Computed values

We ran CHGNet 0.3.0 (machine-learned potential) on Ga$_{2}$AlN$_{3}$ [I$\bar{4}$m2, #119] (+4.5% shear strain between [100] and [001]) and found that its elastic strain energy is 6.552 meV atom⁻¹ and its shear stress is 4.078 GPa.
Experimentally, TiS (R-3m) has a volume of 14.86 Å³/atom (diffraction). We ran PET-OMat-S (machine-learned potential) on TiS [P$\bar{6}$m2, #187] and found that its mean atomic volume is 15 Å³ per atom.
We ran PBEsol on ScNbO$_{4}$ [P2$_{1}$, #4] (on the lattice of YNbO4) and found that its Debye temperature from elastic wave velocities is 525.7 K.
We ran PBEsol on PdCu$_{7}$In$_{4}$ [P$\bar{3}$m1, #164] and found that its mean atomic volume is 15 Å³ per atom.
When Hf$_{2}$Ta$_{3}$O$_{10}$ [C2/m, #12] is calculated with PBEsol, the formation energy is -2.9 eV/atom.
We ran WC on orthorhombic NiGe [Pnma, #62] (+1% biaxial strain in the (001) plane) and found that its density of states within about 0.2 eV of the Fermi energy is 0.303 states/eV per atom.
When delta-WN [P$\bar{6}$m2, #187] is calculated with r2SCAN (remark: without LO-TO splitting), the top zone-centre optical mode is 481 cm^-1.
We ran vdW-DF-C09 on TlRbH$_{2}$ [P4/mmm, #123] and found that its c$_{13}$ is 1.25 GPa, its c$_{33}$ is 69.21 GPa, its c$_{44}$ is 5.44 GPa, its Poisson's ratio ν$_{H}$ in the Hill approximation is 0.268, its isotropic aggregate V$_{P}$ is 2.514 km s⁻¹ and its shear sound speed (polycrystalline) is 1.416 km s⁻¹.
We ran LDA on MgZn2O3 [Imm2] (remark: doubtful: it includes the strain energy of another functional's geometry) and found that its formation energy is -2.0 eV/atom.
We ran r2SCAN on HfZr$_{2}$TiO$_{8}$ [Cm, #8] (-3.6% uniaxial strain along [100]) and found that its elastic strain energy is 6.364 meV atom⁻¹ and its applied uniaxial stress (σ > 0 for tension) is -3.995 GPa.
We ran MACE-MPA-0 (machine-learned potential) on Sc$_{3}$AlN$_{4}$ [C2/m, #12] and found that its polycrystalline shear modulus in the Voigt-Reuss-Hill approximation is 147.2 GPa, its E$_{Hill}$ is 361.0 GPa, its Poisson's ratio ν$_{H}$ in the Hill approximation is 0.226, its isotropic aggregate V$_{P}$ is 9.953 km s⁻¹, its shear sound speed (polycrystalline) is 5.919 km s⁻¹ and its Debye temperature from elastic wave velocities is 883.6 K.
We ran AM05 on LiPt2CuO6 [R32] and found that its density of states within about 0.2 eV of the Fermi energy is 0.796 states/eV per atom and its maximum spin magnetic moment on a single atom is 0.000 Bohr magnetons.
When Co$_{2}$GeSi [Pmn2$_{1}$, #31] is calculated with PET-OMat-S (machine-learned potential), the mean atomic volume is 13 Å³ per atom.
When Mg$_{2}$Zn$_{3}$O$_{5}$ [R$\bar{3}$m, #166] is calculated with PBE, the hole effective mass (harmonic mean over directions) is 1.216 mₑ.
When MoSeTe [P-3m1] (+1% biaxial strain in the (0001) plane) is calculated with LDA, the theoretical energy gap is 0.3 eV.
When Zr2CrB2 [P4/mbm] (+3% biaxial strain in the (001) plane, other dimensions held) is calculated with PBE (remark: not the ground state), the density of states within about 0.2 eV of the Fermi energy is 0.747 states/eV per atom, the degree of spin polarisation around E$_{F}$ is -49.75 %, the maximum spin magnetic moment on a single atom is 1.261 Bohr magnetons, the elastic strain energy is 29.68 meV atom⁻¹ and the mean in-plane stress σ$_{∥}$ (positive = tensile) is 11.21 GPa.
We ran PBE+D3 on GeSi2N4 [Pm] (-3% biaxial strain in the (100) plane, other dimensions held) and found that its hole effective mass (harmonic mean over directions) is 1.133 mₑ.
When Pb$_{2}$ZrSnO$_{6}$ [I4mm, #107] is calculated with SevenNet-l3i5 (machine-learned potential), the mean atomic volume is 15 Å³ per atom.
When Cr (Im-3m) is measured, the bulk modulus is 160 GPa (298 K). We ran PBEsol on bcc Cr and found that its bulk modulus B is 283 GPa.
We ran PET-OMAD-S (machine-learned potential) on GeSiS$_{2}$Se$_{2}$ [P1, #1] (P1 order with 58% unlike pairs) and found that its shear sound speed (polycrystalline) is 1.991 km s⁻¹ and its Debye temperature from elastic wave velocities is 226.2 K.
When BaSrCoO$_{3}$ [Imm2, #44] (at 3 GPa) is calculated with PBEsol, the unit cell dimension a is 3.749 Å, the unit-cell parameter b is 3.752 Å, the c lattice constant is 12.62 Å, the density is 6.209 g/cm3, the average nearest-neighbor distance is 2.119 Å and the mean distance between the cobalt site and the 4 closest atoms is 1.892 Å.
We ran SCAN on HfZrTiN$_{3}$ [P3m1, #156] (remark: doubtful: it includes the strain energy of another functional's geometry) and found that its formation energy is -2.0 eV/atom.
When TiNbSe$_{4}$ [Cmmm, #65] is calculated with PBEsol, the mean atomic volume is 22 Å³ per atom.
When CdSnO3 [C2/m] (-2.4% biaxial strain in the (001) plane) is calculated with MACE-MPA-0 (machine-learned potential), the elastic strain energy is 6.659 meV atom⁻¹ and the mean in-plane stress σ$_{∥}$ (positive = tensile) is -2.860 GPa.